First-principles data

compound, symmetry, system, experimental value, functional, remark, result
Ca3MnO4, C2/m, -0.5% biaxial strain in the (010) plane, -, GGA-PBEsol, -, largest on-site spin moment 4.310 μB; strain energy 0.539 meV per atom; mean in-plane stress σ∥ (positive = tensile) -1.201 GPa
PrBiTe₂Cl₂, "P4mm, no. 99", -, -, HSE, -, largest on-site spin moment 1.909 μB
LiCrO₂ (lithium chromium oxide), "C2/m, no. 12", -, "LiCrO2 (R-3m): ordered moment 2.68 μB (for Cr, give or take 0.13)", PBE+U, -, largest on-site spin moment 2.795 μB
Bi₂TiFeO₆, "Amm2, no. 38", -, -, revTPSS, -, largest on-site spin moment 3.485 μB
MgNiTi₂O₆, "R3, no. 146", at p = 7.5 GPa, -, revPBE, -, largest on-site spin moment 1.493 μB
BaAgV₂F₁₁, "I4/m, no. 87", -, -, PBE+U, -, largest on-site spin moment 1.070 μB
SrCaMn₂O₆, "P4/mmm, no. 123", -, -, r²SCAN, not the ground state, largest on-site spin moment 2.704 μB
BiVSe₄, "P6̄m2, no. 187", under biaxial strain of +1.5% in the (0001) plane, -, HSE, -, largest on-site spin moment 1.441 μB
K₂Co₃Ge₅O₁₄, "P1̄, no. 2", -, -, r²SCAN, -, largest on-site spin moment 2.680 μB
Mo2Co, Fm-3m, -, -, r²SCAN, not the ground state; doubtful, largest on-site spin moment 1.242 μB
CdMn₂Te₃, "P3̄m1, no. 164", -, -, HSEsol, -, largest on-site spin moment 4.449 μB
Pb₃SnRu₂O₉, "P4/mmm, no. 123", under biaxial strain of +1.5% in the (110) plane, -, GGA-PBEsol, -, largest on-site spin moment 1.247 μB; strain energy 4.781 meV per atom; mean in-plane stress σ∥ (positive = tensile) 4.008 GPa
YCr₃Fe₄O₁₂, "C2/m, no. 12", -, -, r²SCAN, -, largest on-site spin moment 4.040 μB
Mg3Mn3B4O12, R3, -, -, PBE+U, -, largest on-site spin moment 4.620 μB
Mg2VO4, Fd-3m, +2.4% shear strain between [001] and [110], -, DFT-LDA, -, largest on-site spin moment 0.920 μB; strain energy 1.570 meV per atom; shear stress component 2.210 GPa
Cr₂OSI₂, "Pmm2, no. 25", -, -, DFT-LDA, -, largest on-site spin moment 3.234 μB
La₂TiCo₁₆, "R3m, no. 160", -, -, GGA-PBE, -, largest on-site spin moment 1.500 μB
GdPt₂In₇, "I4/mmm, no. 139", -, -, PBE+U, -, largest on-site spin moment 6.940 μB
MnBi₂Se₄, -, two-dimensional (2D) nanosheet, -, GGA-PBE, -, largest on-site spin moment 4.288 μB
KRb₃Ni₂O₄, "Amm2, no. 38", under biaxial strain of +2.4% in the (001) plane, -, HSE, -, largest on-site spin moment 1.414 μB
CrSBr (chromium sulfide bromide), "Pmmn, no. 59", +1.6% uniaxial deformation along [001], "CrSBr (Pmmn): ordered moment 3.09 μB (for Cr, at 1.8 K, by neutron diffraction, on a powder)", LDA (VWN), -, largest on-site spin moment 2.777 μB
molysite (FeCl3), R-3, -, "ordered moment 4.3 μB (for Fe, 4.2 K, neutron diffraction)", DFT-LDA, not the ground state, largest on-site spin moment 3.861 μB
CuCrS₂ (copper chromium disulfide), "R3m, no. 160", "+3% (0001) biaxial strain, out-of-plane dimension fixed", "unstrained CuCrS2 (R3m): ordered moment 2.37 μB (for Cr, by neutron diffraction)", HSE, -, largest on-site spin moment 3.109 μB
HfTi₂VO₈, "Cmmm, no. 65", -, -, GGA-PBE, -, largest on-site spin moment 0.727 μB
In6Mn2PtO8, Fm-3m, -, -, r²SCAN, -, largest on-site spin moment 4.360 μB
NiMn, "P4/mmm, no. 123", -, -, r²SCAN, -, largest on-site spin moment 3.313 μB
Mn2SeSO8, Amm2, spins ferromagnetic, -, GGA-PBE, -, largest on-site spin moment 4.510 μB
Bi₂RuAlO₆, "Fm3̄m, no. 225", at p = 4 GPa, -, GGA-PBE, doubtful, largest on-site spin moment 0.309 μB
Ir₂Co₂P, "Ccc2, no. 37", -, -, GGA-PBE, -, largest on-site spin moment 1.350 μB
Rb₂FeCoF₆, "Fm3̄m, no. 225", -, -, r²SCAN, -, largest on-site spin moment 4.030 μB
AgFe₂Co₃O₈, "R3m, no. 160", -, -, r²SCAN, -, largest on-site spin moment 4.020 μB
K₂Fe₆O₇, "Pnnm, no. 58", -, -, r²SCAN, -, largest on-site spin moment 3.560 μB